{"compound": "Nb3Mo9Al4", "space_group": "P-4m2", "system": "V_Mo[0] center (site 3 of 3), cell size N_atoms = 32", "method": "PBEsol", "density of states within about 0.4 eV of the Fermi level [states/eV per atom]": 0.685}
{"compound": "BaMg2AuZn", "space_group": "I4mm", "system": "V_Mg[0] center, 25-atom cell, chemical potentials of the pure elements", "method": "MACE-MPA-0 (machine-learned potential)", "defect formation energy [eV]": 1.02}
{"compound": "Sr5MgZn2", "space_group": "Fmmm", "system": "V_Mg[0] center, 32-atom cell, chemical potentials of the pure elements", "method": "HSE06", "remark": "doubtful: it includes the strain energy of another functional's geometry", "defect formation energy [eV]": 0.43}
{"compound": "GdNbO4", "space_group": "C2/c", "expt.": "b = 11.09 Å (diffraction, on the paper's own axes)", "method": "PBEsol", "lattice constant a [Å]": 7.053, "lattice constant b [Å]": 11.03, "lattice constant c [Å]": 5.083, "β of the conventional cell [°]": 131.0}
{"compound": "WCrB", "space_group": "Immm", "method": "BLYP", "density of states within about 0.2 eV of the Fermi level [states/eV per atom]": 0.503}
{"compound": "ZrS3", "space_group": "P2_1/m", "expt.": "optical gap 2.17 eV (monoclinic, single crystal, optical transmission)", "method": "HSE06+D3(BJ)", "theoretical widest gap near the Fermi level [eV]": 1.985, "theoretical gap between filled and empty levels [eV]": 1.985}
{"compound": "BaSrZnP2(110) surface", "space_group": "Cmc2_1", "system": "thickness t = 8.2 Å", "method": "r²SCAN", "ionization energy [eV]": 2.85}
{"compound": "Pt2Ni3Al5(110) surface", "space_group": "P4/mmm", "system": "thickness t = 8.3 Å", "method": "HISS", "density of states within about 0.2 eV of the Fermi level [states/eV per atom]": 0.285}
{"compound": "Zr3AlC2 MAX phase", "system": "Cr_Al center, 1-in-6 replacement", "method": "r²SCAN+rVV10", "substitution energy [eV]": 2.03}
{"compound": "V2ZnN(11-20) surface", "space_group": "R-3m", "system": "thickness t = 5.7 Å", "method": "SG4", "work function [eV]": 3.58}
{"compound": "WMnFeAl", "space_group": "F-43m", "method": "HSE12s", "density of states within about 0.4 eV of the Fermi level [states/eV per atom]": 0.155}
{"compound": "FeCo3Ni8", "space_group": "P-31m", "method": "PBEsol", "density of states within about 0.4 eV of the Fermi level [states/eV per atom]": 1.127, "spin polarisation near the Fermi level [%]": -61.51, "shear modulus (Hill average) [GPa]": 108.9, "Young's modulus (Hill average) [GPa]": 282.5, "elastic constant C11 [GPa]": 392.4, "elastic constant C12 [GPa]": 176.1}
{"compound": "MgTiCuIn", "space_group": "P4mm", "method": "PBEsol", "volume [Å³/atom]": 17.2}
{"compound": "Mg4Sc3Ag", "space_group": "P4/mmm", "system": "Hf substituting for Sc (14-fold site), 1 in 12", "method": "r²SCAN", "density of states within about 0.4 eV of the Fermi level [states/eV per atom]": 0.755}
{"compound": "ordered Hg0.5Zn0.5S0.5Se0.5", "space_group": "Cm", "system": "Te_S center (next to 1 Hg and 3 Zn), 1-in-9 replacement", "method": "TM", "remark": "doubtful: it includes the strain energy of another functional's geometry", "substitution energy [eV]": 0.37}
{"compound": "ordered Cd0.25Hg0.25Zn0.5Se", "space_group": "P-42m", "system": "V_Hg[0] center, cell size N_atoms = 32", "method": "PBEsol", "mean outward shift of the defect site's first shell of neighbours [Å]": -0.258, "largest shift of a host atom [Å]": 0.275}